Calculated properties

Within r2SCAN, $\mathrm{Ir_{Co}}$ in Heusler Co$_2$GaV (25% Ir doping) is found to have an a of 5.829 angstrom, an average distance from the impurity site to the 8 nearest atoms of 2.561 angstrom and a relative change in volume per atom of 5.949 %.

Within r2SCAN, H substituting for O in delafossite ScAgO2 (R-3m) (1 in 26) is found to have an a of 3.206 angstrom, a unit-cell edge length c of 18.68 angstrom, an average distance from the impurity site to the 4 nearest atoms of 2.196 angstrom and a relative change in volume per atom of 0.544 %.

Sn substituting for Bi in SrCuBi (P-6m2) (1 in 8) was studied in r2SCAN, where its a equals 4.557 angstrom, its unit-cell edge length c equals 4.670 angstrom, its average distance from the impurity site to the 3 nearest atoms equals 2.548 angstrom and its relative change in volume per atom equals -0.240 %.

trigonal La$_3$S$_2$Se (P$\bar{3}$m1) was studied in r2SCAN, where its a equals 4.212 angstrom and its unit-cell edge length c equals 10.32 angstrom.

Experimentally, RuB2 (Pmmn) has a = 4.645, b = 2.865, c = 4.046 Å (orthorhombic layered, puckered boron honeycomb, powder x-ray diffraction, on the paper's own axes). orthorhombic ruthenium diboride was studied in r2SCAN, where its a equals 2.871 angstrom, its unit-cell parameter b equals 4.646 angstrom and its unit-cell edge length c equals 4.039 angstrom.

Within r2SCAN, $\mathrm{Ga_{Sn}}$ in rhombohedral HfS$_7$SeSn$_3$ (R3m) (1 out of 12) is found to have an a of 7.430 angstrom, a unit-cell edge length c of 18.00 angstrom, an average distance from the impurity site to the 6 nearest atoms of 2.520 angstrom and a relative change in volume per atom of -1.041 %.

Experimentally, Rb2ReI6 (Fm-3m) has a = 11.32 Å (K2PtCl6 type). Rb2ReI6 (Fm-3m) was studied in HSE06 (remark: not the ground state), where its a equals 11.57 angstrom, its density equals 4.791 g/cm^3, its average distance from each atom to its closest neighbor equals 3.033 angstrom and its minimum atomic pair distance r$_{min}$ equals 2.729 angstrom.

Within r2SCAN, $\mathrm{Ga_{Sn}}$ in monoclinic Mg$_2$O$_4$SnZn (Pm) (1 out of 4) is found to have an a of 5.468 angstrom, a unit-cell parameter b of 3.325 angstrom, a unit-cell edge length c of 5.861 angstrom, an average distance from the impurity site to the 4 nearest atoms of 1.920 angstrom and a relative change in volume per atom of -1.039 %.

$\mathrm{Ag_{Ge}}$ (site 2 of 2) in trigonal GePd$_2$ (P31m) (1 out of 9) was studied in r2SCAN, where its a equals 6.720 angstrom, its unit-cell edge length c equals 3.502 angstrom, its average distance from the impurity site to the 9 nearest atoms equals 2.772 angstrom and its relative change in volume per atom equals 1.132 %.

Within r2SCAN, tetragonal PdPtSn$_4$ (P4/mmm) is found to have an a of 4.578 angstrom and a unit-cell edge length c of 6.503 angstrom.

$\mathrm{Ti_{Y}}$ in cubic YB$_6$ (yttrium hexaboride) (Pm$\bar{3}$m) (1 out of 8) was studied in PBEsol, where its a equals 4.078 angstrom, its average distance from the impurity site to the 24 nearest atoms equals 3.065 angstrom and its relative change in volume per atom equals 0.202 %.

$\mathrm{Bi_{Pb}}$ (4-fold site) in tetragonal BaF$_5$IPb$_2$ (P4/nmm) (1 out of 8) was studied in r2SCAN, where its a equals 6.127 angstrom, its unit-cell edge length c equals 9.727 angstrom, its average distance from the impurity site to the 4 nearest atoms equals 2.330 angstrom and its relative change in volume per atom equals -0.290 %.

Within r2SCAN, orthorhombic BaMg$_2$S$_3$ (Immm) is found to have an a of 4.103 angstrom, a unit-cell parameter b of 5.214 angstrom and a unit-cell edge length c of 12.99 angstrom.

Within r2SCAN, Cd substituting for Zn in ZnSnSb2 (I-42d) (1 in 8) is found to have an a of 6.354 angstrom, a unit-cell edge length c of 12.69 angstrom, an average distance from the impurity site to the 4 nearest atoms of 2.788 angstrom and a relative change in volume per atom of 1.319 %.

Within PBEsol, orthorhombic Al (aluminium) (Immm) is found to have an a of 2.826 angstrom, a unit-cell parameter b of 2.842 angstrom and a unit-cell edge length c of 4.026 angstrom.

$\mathrm{La_{Ca}}$ in tetragonal Ca$_2$F$_2$Te (I4/mmm) (1 out of 10) was studied in r2SCAN, where its a equals 3.988 angstrom, its unit-cell edge length c equals 12.50 angstrom, its average distance from the impurity site to the 4 nearest atoms equals 2.537 angstrom and its relative change in volume per atom equals 1.935 %.

Within r2SCAN, Ca2Cu4PtGe3 (C222) is found to have an a of 5.763 angstrom, a unit-cell parameter b of 5.805 angstrom and a unit-cell edge length c of 10.25 angstrom.

Within PBEsol, $\mathrm{Cd_{Bi}}$ in trigonal Bi$_2$PdSn$_6$ (P31m) (1 out of 6) is found to have an a of 8.104 angstrom, a unit-cell edge length c of 4.149 angstrom, an average distance from the impurity site to the 9 nearest atoms of 3.195 angstrom and a relative change in volume per atom of -1.625 %.

Within PBEsol, $\mathrm{Cu_{Co}}$ (next to 5 Co, 1 Ru and 8 Si) in tetragonal Co$_4$RuSi$_5$ (P4/mmm) (1 out of 16) is found to have an a of 2.842 angstrom, a unit-cell edge length c of 13.47 angstrom, an average distance from the impurity site to the 14 nearest atoms of 2.597 angstrom and a relative change in volume per atom of 0.768 %.

tetragonal GeLa$_2$Ni$_3$PtSi$_3$ (P$\bar{4}$m2) was studied in r2SCAN, where its a equals 4.130 angstrom, its unit-cell edge length c equals 9.843 angstrom, its density equals 7.969 g/cm^3, its average distance from each atom to its closest neighbor equals 2.558 angstrom, its mean separation ⟨d⟩ between germanium and its 4 closest neighbors equals 2.391 angstrom and its mean separation ⟨d⟩ between silicon and its 4 closest neighbors equals 2.421 angstrom.

Fe substituting for Co in La5Co2Sn (Fmmm) (1 in 8) was studied in PBEsol, where its a equals 11.04 angstrom, its unit-cell parameter b equals 11.03 angstrom, its unit-cell edge length c equals 13.78 angstrom, its average distance from the impurity site to the 9 nearest atoms equals 2.934 angstrom and its relative change in volume per atom equals -0.118 %.

cubic AlH$_6$K$_2$Li was studied in r2SCAN, where its a equals 7.762 angstrom.

$\mathrm{Cu_{Zn}}$ in monoclinic CLaZn (C2/m) (1 out of 8) was studied in r2SCAN, where its a equals 7.710 angstrom, its unit-cell parameter b equals 4.010 angstrom, its unit-cell edge length c equals 8.067 angstrom, its average distance from the impurity site to the 3 nearest atoms equals 2.417 angstrom and its relative change in volume per atom equals -1.001 %.

Within r2SCAN, $\mathrm{Ge_{Ga}}$ (5-fold site) in orthorhombic Al$_4$Ca$_2$CuGa$_3$ (C222) (1 out of 9) is found to have an a of 5.946 angstrom, a unit-cell parameter b of 5.938 angstrom, a unit-cell edge length c of 10.91 angstrom, an average distance from the impurity site to the 5 nearest atoms of 2.615 angstrom and a relative change in volume per atom of 0.153 %.